DFT results

Within revPBE, cubic La<sub>2</sub>ScTiO<sub>6</sub> (space group Fm-3m) is found to have a theoretical bandgap of 0.00 eV. Within PET-OMat-S (machine-learned potential), Cs4HfGeCl12 (space group R-3m) is found to have a ΔE<sub>f</sub> of -1.92 eV atom⁻¹. Within PBE, monoclinic NbMoAs<sub>4</sub> (space group Cm) (+2.4% [010] uniaxial strain) is found to have a theoretical bandgap of 0.00 eV. T′-phase La<sub>2</sub>CuO<sub>4</sub> ([100], [001] shear strain component = +2.25%) was studied in MACE-MPA-0 (machine-learned potential), where its elastic strain energy equals 0.823 meV per atom and its shear stress component equals 0.798 GPa. orthorhombic ordered Cd<sub>0.4</sub>Zn<sub>0.6</sub>Se<sub>0.8</sub>Te<sub>0.2</sub> (space group Imm2) ((001) plane strained biaxially by -3%) was studied in PET-OMAD-S+D3(BJ) (machine-learned potential), where its elastic strain energy equals 8.359 meV per atom and its average in-plane normal stress (+ tensile, − compressive) equals -1.855 GPa. Within PBE, tetragonal Ti<sub>4</sub>Cu<sub>5</sub>Ni (space group P4/mmm) (remark: doubtful) is found to have a maximum spin magnetic moment on a single atom of 0.597 μB. trigonal ordered Hg<sub>0.5</sub>Zn<sub>0.5</sub>S<sub>0.375</sub>Te<sub>0.625</sub> (space group P3m1) was studied in Stillinger-Weber (force field), where its average volume per atom equals 27.1 Å3/atom. orthorhombic SiMoO<sub>5</sub> (space group Amm2) was studied in PBE, where its ΔE<sub>f</sub> equals -1.91 eV atom⁻¹. Within WC, trigonal Hf<sub>2</sub>N<sub>2</sub>S (space group P-3m1) is found to have an electron band mass of 0.43 m₀. tetragonal ordered Mg<sub>0.2</sub>Zn<sub>0.8</sub>O (space group I-4m2) was studied in r2SCAN, where its electron band mass equals 0.23 m₀. Within RPBE, monoclinic WVSe<sub>4</sub> (space group P2<sub>1</sub>/c) (in the ferromagnetic phase) (remark: doubtful: it includes the strain energy of another functional's geometry) is found to have a ΔE<sub>f</sub> of -0.24 eV atom⁻¹. Within r2SCAN, tetragonal SrAl<sub>2</sub>ZrO<sub>6</sub> (space group P4/mmm) is found to have an electron band mass of 0.65 m₀. Within GFN1-xTB (tight binding), trigonal Ga<sub>2</sub>AlAs<sub>3</sub> (space group P3m1) is found to have an average volume per atom of 23.2 Å3/atom. Within r2SCAN+D3(BJ), tetragonal CaSn<sub>2</sub>ZnO<sub>4</sub> (space group P4mm) is found to have a theoretical direct gap E<sub>g</sub>,dir of 2.012 eV. Within PBEsol, CdZn6O7 (space group Imm2) (+1.6% biaxial strain in the (010) plane) is found to have a largest O–ligand distance in the first coordination shell of 2.190 angstrom and an ε<sub>zz</sub> (z normal to the (010) plane) of -1.604 %. Within CHGNet 0.3.0 (machine-learned potential), In2PSb (space group R3m) (-1.5% uniaxial strain along [0001]) is found to have an elastic strain energy of 0.188 meV per atom and a uniaxial stress (tension positive) of -0.178 GPa. tetragonal SmAuSi (space group P4/nmm) was studied in PBE, where its ρ equals 9.313 g/cm3, its mean nearest-neighbour (NN) spacing equals 2.818 angstrom, its unit cell dimension a equals 4.382 angstrom, its c lattice constant equals 6.970 angstrom and its mean Au-site bond distance (CN = 4) equals 2.651 angstrom. Within PET-MAD-S 1.6 (machine-learned potential), monoclinic AlBN<sub>2</sub> (space group Cm) is found to have an average volume per atom of 9.1 Å3/atom. Cs<sub>2</sub>NaInF<sub>6</sub> double perovskite was studied in PBE (remark: doubtful), where its directionally averaged hole effective mass (harmonic mean) equals 5.456 m₀. trigonal HgMn<sub>3</sub>Te<sub>4</sub> (space group P-3m1) was studied in PET-OMat-S (machine-learned potential), where its ΔE<sub>f</sub> equals -0.14 eV atom⁻¹. rhombohedral Li<sub>2</sub>SbNbO<sub>6</sub> (space group R-3) was studied in PET-OMat-S (machine-learned potential), where its average volume per atom equals 10.9 Å3/atom. Within rev-vdW-DF2, trigonal Ge<sub>2</sub>SbAlSe<sub>5</sub> (space group P3m1) is found to have an average volume per atom of 23.4 Å3/atom. Within PBE+D3(BJ), tetragonal BiAlO<sub>3</sub> (space group P4mm) is found to have an average volume per atom of 11.8 Å3/atom. Within Tersoff (force field), 10H-SiC (space group P3m1) (+2.4% [1-100] uniaxial strain) is found to have an average volume per atom of 10.5 Å3/atom. When unstrained SiC (P3m1) is measured, the volume is 10.34 Å³/atom (diffraction). trigonal PtZrSe<sub>4</sub> (space group P-3m1) was studied in rev-vdW-DF2, where its ρ equals 7.265 g/cm3, its mean nearest-neighbour (NN) spacing equals 2.614 angstrom, its unit cell dimension a equals 3.762 angstrom, its c lattice constant equals 22.46 angstrom and its mean Pt-site bond distance (CN = 6) equals 2.532 angstrom. Within r2SCAN, hexagonal MoN (space group P6<sub>3</sub>/mmc) (+3% biaxial strain in (0001), no Poisson relaxation) is found to have a near-Fermi-level density of states (DOS, window half-width ≈ 0.2 eV) of 0.413 states/eV per atom. An atomically thin sheet of ZrNI was studied in PBEsol, where its mean nearest-neighbour (NN) spacing equals 2.440 angstrom, its out-of-plane distance between the outermost atoms equals 6.905 angstrom, its unit cell dimension a equals 3.691 angstrom and its mean I-site bond distance (CN = 6) equals 3.201 angstrom. Within r2SCAN, trigonal AlWCAs (space group P3m1) (remark: doubtful: it includes the strain energy of another functional's geometry) is found to have a ΔE<sub>f</sub> of 0.29 eV atom⁻¹. trigonal In<sub>2</sub>S<sub>2</sub>Se (space group P-3m1) was studied in PBE+D3(BJ), where its ΔE<sub>f</sub> equals -0.35 eV atom⁻¹. tetragonal LaGe<sub>2</sub>TaO<sub>6</sub> (space group P4/mmm) was studied in PBEsol, where its average volume per atom equals 15.3 Å3/atom. hexagonal Pd<sub>2</sub>Ge (space group P6<sub>3</sub>/mmc) (at p = 5 GPa) was studied in PBEsol, where its near-Fermi-level density of states (DOS, window half-width ≈ 0.2 eV) equals 0.485 states/eV per atom. Within PBE, In2Ga2As3F3 (space group R3) (on the lattice of In2Ga2P3F3) is found to have a theoretical bandgap of 0.00 eV.